Compound; Space group; System; Method; Remark; Result; observed
ordered Cs0.5Rb0.5MgF3; No. 187; -; PET-MAD-S 1.6+D3(BJ) (machine-learned potential); -; "elastic constant C44 1.97 GPa; Poisson's ratio (Hill average) 0.356"; -
aluminium thiophosphate; No. 16; -; DFT (LDA); -; energy relative to the P-42c structure 28.03 meV/atom; -
AgBiCl4; -; sheet; DFT-PBEsol; -; calculated band gap 1.64 eV; -
TlAl2CAs; P4mm; +3% biaxial strain in the (001) plane, other dimensions held; DFT-PBEsol; -; "energy relative to the unstrained cell 17.21 meV/atom; mean in-plane stress, positive in tension 4.362 GPa"; -
HfPtS4; -; two-dimensional (2D) nanosheet, biaxial strain ε∥ = +1%; HSE03; -; calculated band gap 1.50 eV; -
VGe3; No. 223; -; DFT-PBEsol; -; "lattice constant a 5.013 Å; density 7.088 g/cm³; mean distance to the nearest neighbour 2.580 Å; shortest distance from Ge to its first shell of neighbours 2.506 Å; longest distance from Ge to its first shell of neighbours 3.070 Å"; -
rutile germanium oxide; No. 136; (001)-plane biaxial strain: +1.5%; rigid-ion Morse (force field); -; volume 9.6 Å³ per atom; unstrained GeO2 (P42/mnm): volume 9.23 Å³/atom (diffraction)
CsCl-type MnZn; -; -; DFT-PBEsol; -; net moment 0.00 μB per atom; -
Mo4S7Se; P3m1; at 4 GPa; PBE+D3(BJ); -; volume 16.5 Å³ per atom; -
La2NCl3; No. 72; (001)-plane biaxial strain: +1%; HSE06@PBE; -; calculated smallest direct gap 4.792 eV; -
AlCu; No. 187; cell parameters taken from TiCu; DFT-PBEsol; -; "mean distance to the nearest neighbour 2.655 Å; mean distance from the Al site to its 12 nearest neighbours 2.694 Å"; -
BaSrSb4O12; P2/m; +2.25% uniaxial strain along [100], other dimensions held; vdW-DF2; -; mean electron mass 0.39 electron masses; -
BaZnNF; No. 129; -; SevenNet-0 (machine-learned potential); without LO-TO splitting; top optical phonon 412 cm⁻¹; -
HfTiOs2As2; Amm2; -; DFT-PBEsol; -; calculated band gap 0.00 eV; -
cubic barium titanium oxide; -; Pmmm initial structure; r²SCAN+rVV10; -; volume 12.7 Å³ per atom; volume 12.86 Å³/atom (diffraction)
osbornite (titanium mononitride); -; (001)-plane biaxial strain: +1.2%; MEAM (force field); -; "energy relative to the unstrained cell 5.698 meV/atom; mean in-plane stress, positive in tension 7.699 GPa"; -
hexagonal lanthanum oxysulphide; No. 164; +2.4% biaxial (10-10) strain at constant perpendicular cell length; DFT-PBEsol; -; calculated smallest direct gap 2.930 eV; -
TaMoN2; No. 194; +1.5% biaxial (10-10) strain at constant perpendicular cell length; MACE-MPA-0 (machine-learned potential); -; "energy relative to the unstrained cell 12.52 meV/atom; mean in-plane stress, positive in tension 12.08 GPa"; -
AgPb; Pm-3m; -; MACE-MPA-0 (machine-learned potential); -; volume 24.8 Å³ per atom; -
ZB indium(III) phosphide; -; +2% biaxial (001) strain at constant perpendicular cell length; rev-vdW-DF2; -; "energy relative to the unstrained cell 8.342 meV/atom; mean in-plane stress, positive in tension 2.483 GPa"; -
KH2PO3S; Cm; +3% biaxial strain in the (100) plane, other dimensions held; DFT-PBEsol; -; mean electron mass 0.45 electron masses; -
stishovite (SiO2); P42/mnm; -; DFT-PBEsol; doubtful; energy relative to the C2/c structure 58.00 meV/atom; -
Li2CdSnS4; No. 121; -; PBEsol+D3; -; "hole mass (harmonic mean over directions) 0.534 m_e; shear modulus (Hill average) 15.91 GPa; Young's modulus (Hill average) 42.71 GPa; elastic constant C11 65.65 GPa; elastic constant C12 48.65 GPa"; -
lanthanum orthotantalate; No. 12; -; DFT-PBEsol; -; energy of formation -3.22 eV per atom; -
ordered W0.5Mo0.5O3; No. 51; +2% biaxial (100) strain at constant perpendicular cell length; DFT-PBE; -; "mean distance to the nearest neighbour 1.830 Å; shortest distance from O to its first shell of neighbours 1.711 Å; longest distance from O to its first shell of neighbours 1.947 Å"; -
rock-salt CaO; Fm-3m; -; DFT-PBEsol; -; volume 13.6 Å³ per atom; volume 13.94 Å³/atom (298 K, diffraction)
Pt3In; Pm-3m; on the lattice of Ag3In; DFT-PBEsol; -; lowest optical phonon at the zone centre (negative if imaginary) 68.53 cm⁻¹; -
ZrTaC2; No. 164; -; DFT-PBEsol; -; density of states within about 0.4 eV of the Fermi level 0.258 states/eV per atom; -
ordered K0.5Na0.5O4I; No. 166; -; PBE0@PBE; -; calculated smallest direct gap 5.114 eV; -
ordered Ga0.75Al0.25N; No. 215; +0.5% axial strain in the [111] direction; HSE06@PBE; -; calculated band gap 3.36 eV; Ga0.75Al0.25N (alloy, amorphous): optical gap 4.1 eV (film, from transmission cutoff near 300 nm, UV-visible transmission)
Pr10Mn3Sb3; No. 189; -; DFT-PBE; -; volume 30.8 Å³ per atom; -
AuCuSn2; P-3m1; -1.5% uniaxial strain along [1-100]; PET-MAD-S 1.6 (machine-learned potential); -; volume 20.6 Å³ per atom; -